Calculated properties

[GGA-PBE] monoclinic Nb4CN3 (Pm): E_form = -0.78 eV/atom
[GGA-PBE] Zn2SSe (P3m1): orientationally averaged effective hole mass (harmonic average) = 0.379 mₑ
[GGA-PBE] ordered Cd0.5Zn0.5Cl2, ultrathin sheet (remark: doubtful): orientationally averaged effective hole mass (harmonic average) = 1.187 mₑ
[LDA (VWN)] orthorhombic CrSBr (chromium sulfide bromide) (Pmmn), +1.6% uniaxial strain along [001]: highest spin moment of any atom = 2.777 μ_B; vs lab value: unstrained CrSBr (orthorhombic FeOCl-type, Pmmn): ordered moment 3.09 μB (for Cr, 1.8 K, neutron powder diffraction)
[DFT-LDA] SiGe (Pmm2): computed band-gap energy = 0.28 eV; vs lab value: Si0.5Ge0.5 (alloy, amorphous): optical gap 1.45 eV (film, hydrogenated a-Si,Ge:H, about 50 at.% Ge, glow discharge, Tauc plot)
[r²SCAN] hexagonal ZrC (zirconium carbide) (P63/mmc), at 10 GPa (remark: without LO-TO splitting): highest-frequency Γ mode without LO–TO splitting = 652 cm⁻¹
[GGA-PBE] trigonal MgZn2Te3 (P3m1): cell volume per atom = 31.2 Å^3/atom
[r²SCAN] W (Im-3m): density of states N(E) averaged over approximately EF ± 0.2 eV = 0.396 states/eV per atom, average Fermi velocity = 8.707 10⁵ m/s, VRH shear modulus G = 159.4 GPa, polycrystalline Young's modulus (Hill) = 412.1 GPa, elastic constant C11 = 571.8 GPa, elastic constant C12 = 209.6 GPa; vs lab value: shear modulus 151.4 GPa (single crystal, 298 K, same in all directions), Young's modulus 411 GPa (isotropic), C11 501 GPa (bcc), C12 199 GPa (single crystal, 298 K)
[optB86b-vdW] L12 Pt3Fe (remark: not the ground state): bulk modulus B0 = 240 GPa
[r²SCAN] tetragonal Ni2SeO6 (P42/mnm): highest spin moment of any atom = 1.140 μ_B
[MACE-MPA-0 (machine-learned potential)] orthorhombic PdIn4 (Ccce): cell volume per atom = 24.5 Å^3/atom
[GGA-PBEsol] orthorhombic MnFe2CoNi8 (Pmm2): net magnetic moment μ = 1.31 μB/atom
[HSE06@PBE] monoclinic TeSe5 (C2), +1.2% biaxial strain in the (001) plane: computed band-gap energy = 0.76 eV
[PBE+U] YCrO3 (Pnma) (remark: not the ground state): highest spin moment of any atom = 2.801 μ_B; vs lab value: ordered moment 2.96 μB (for Cr, 4.2 K)
[HSE06@PBE] Ru4Ge3Si (R3), -2.25% biaxial strain in the (0001) plane, other dimensions held (remark: doubtful: the k-points may have missed a band edge, or a crossing of bands): computed smallest valence-to-conduction band gap at the same k-point = 0.486 eV
[PBE+U] tetragonal Ag6MnO4 (P42/nmc): computed gap between occupied and unoccupied bands at the sampled k-points (may overestimate the band gap, reported as 0 below 0.1 eV) = 0.00 eV
[HSE06@PBE] Al2B3N3P2 (Cm), at 5 GPa: computed band-gap energy = 1.55 eV
[revPBE] rhombohedral MgCdWGeO6 (R3) (remark: doubtful: it includes the strain energy of another functional's geometry): E_form = -1.66 eV/atom
[GGA-PBE] LiPbTiH6 (F-43m), -1% biaxial strain in the (001) plane: density of states N(E) averaged over approximately EF ± 0.2 eV = 0.413 states/eV per atom, highest spin moment of any atom = 0.231 μ_B, E_strain = 0.509 meV atom⁻¹, half-trace of the in-plane stress tensor (compression negative) = -0.743 GPa
[GGA-PBEsol] tetragonal LiNiO2 (lithium nickel oxide) (P4/mmm): elastic constant C13 = 102.6 GPa, elastic constant C33 = 493.0 GPa, elastic constant C44 = 111.8 GPa, Hill-averaged Poisson ratio = 0.279, longitudinal wave velocity of the polycrystalline aggregate = 7.878 km s⁻¹, S-wave velocity of the polycrystalline material = 4.362 km s⁻¹
[GGA-PBE] Ga2AlAs3 (Imm2), +0.75% biaxial strain in the (001) plane: computed smallest valence-to-conduction band gap at the same k-point = 0.503 eV
[GGA-PBEsol] Hf2PtSe4Te2 (P3m1): density of states N(E) averaged over approximately EF ± 0.2 eV = 0.182 states/eV per atom
[r²SCAN] cubic Na3InF6 (sodium hexafluoroindate) (Fm-3m), at 20 GPa: computed band-gap energy = 6.21 eV
[r²SCAN] orthorhombic ordered Hf0.25Zr0.5Ti0.25O2 (C222), +1% biaxial strain in the (001) plane (remark: doubtful): orientationally averaged effective hole mass (harmonic average) = 3.008 mₑ
[PET-MAD-S 1.6 (machine-learned potential)] orthorhombic ordered InTe0.75S0.25 (Cmmm) (remark: without LO-TO splitting): highest-frequency Γ mode without LO–TO splitting = 300 cm⁻¹
[PBE+SOC] cubic TiPtSi (F-43m), on the lattice of TiNiSi: bulk modulus B0 = 326 GPa
[GGA-PBE] Cd2SnMgO4 (Pmm2): unit-cell parameter a = 3.577 angstrom, length of lattice vector b = 7.482 angstrom, lattice parameter c = 4.932 angstrom, calculated density = 5.432 g/cm3, average nearest-neighbour interatomic distance = 2.093 angstrom
[DFT-LDA] orthorhombic RhCo (Cmmm): net magnetic moment μ = 0.98 μB/atom
[r²SCAN] tetragonal V2O5 (vanadium pentoxide) (I4/mmm), at 2 GPa: cell volume per atom = 15.0 Å^3/atom; vs lab value: V2O5 (Pmmn) at ambient pressure: volume 12.91 Å³/atom (diffraction)
[PBE+D3(BJ)] trigonal ZrSe2 (zirconium diselenide) (P-3m1) (remark: without LO-TO splitting): highest-frequency Γ mode without LO–TO splitting = 250 cm⁻¹
[r2SCAN+rVV10] tetragonal CdSnO2 (P4mm): unit-cell parameter a = 3.883 angstrom, lattice parameter c = 4.410 angstrom, calculated density = 6.570 g/cm3, average nearest-neighbour interatomic distance = 2.185 angstrom, shortest Sn–X distance (X in the first shell) = 2.168 angstrom, longest Sn bond length in the first coordination shell = 2.168 angstrom
[GGA-PBEsol] trigonal EuGeN2 (P3m1), -1% biaxial strain in the (0001) plane: out-of-plane strain normal to (0001) = 1.033 %